Computed values

crystal & space group & case & method & result & measured \\
\hline
MgV3O6 & P1 & - & r2SCAN+U+rVV10 & net magnetic moment μ 0.00 μB per atom & - \\
ZrMoSe & P4/nmm & - & DFT (r2SCAN) & ΔH_f -0.82 eV atom⁻¹ & - \\
AlZrTaO6 & P321 & - & DFT (r2SCAN) & mean surface energy of the equilibrium morphology 1.53 J/m2; dominant facet family's share of the equilibrium crystal shape (ECS) area 44 %; ECS flatness 1; particle elongation (Gibbs–Wulff construction) 1.12; equilibrium morphology sphericity 0.96; E_f of a 5 nm nanoparticle -3.223 eV atom⁻¹ & - \\
Hg3Cd8TcTe8Se4 & Cm & - & r2SCAN+rVV10 & calculated band gap 0.49 eV & - \\
GeNa₂S₄Sr & No. 121 & - & hybrid DFT (HSE06) & calculated minimum direct band gap 3.68 eV & GeNa2S4Sr (R3c): band gap 3.8 eV (powder, optical absorption edge) \\
Ba₃KO₁₀Sn₂Ta & No. 123 & - & r2SCAN, for its lowest face & E_surf 0.34 J/m2 & - \\
(010) Al₅C₂₀N₄PSi₁₈ surface & No. 6 & - & DFT (r2SCAN) & VBM depth below vacuum 5.00 eV & - \\
pseudobrookite-type O₅Sc₂Ti & - & - & r2SCAN+rVV10 & ΔH_f -3.70 eV atom⁻¹ & - \\
CaNi₄Sn₂ & No. 140 & - & DFT (r2SCAN) & density ρ 7.48 g cm⁻³; energy above the convex hull of competing phases -21 meV/atom; cohesive energy of the solid 4.20 eV atom⁻¹; electronic DOS g(E_F) 0.57 per eV per atom & - \\
Ti5Sn4 & P63/mcm & - & DFT (r2SCAN) & cell volume per atom 19.1 Å^3/atom & - \\
As₄S₃Se₃ & No. 8 & temperature: 300, doping: 20 & r2SCAN with spin-orbit coupling & n-type conductivity mass at 300 K and a doping level of 10²⁰ cm⁻³ 0.31 m₀; n-type PF_max (300 K, τ = 10 fs) 9.0 μW/(cm K²); maximum n-type power factor along the best axis at 300 K (τ = 10 fs) 20.8 μW/(cm K²); conductivity effective mass at a hole concentration of 10²⁰ cm⁻³ and 300 K 0.78 m₀; p-type PF_max (300 K, τ = 10 fs) 16.0 μW/(cm K²); maximum p-type power factor along the best axis at 300 K (τ = 10 fs) 25.3 μW/(cm K²) & - \\
Be2NiMnAl2O8 & P21/m & - & r2SCAN+U & calculated band gap 1.55 eV & - \\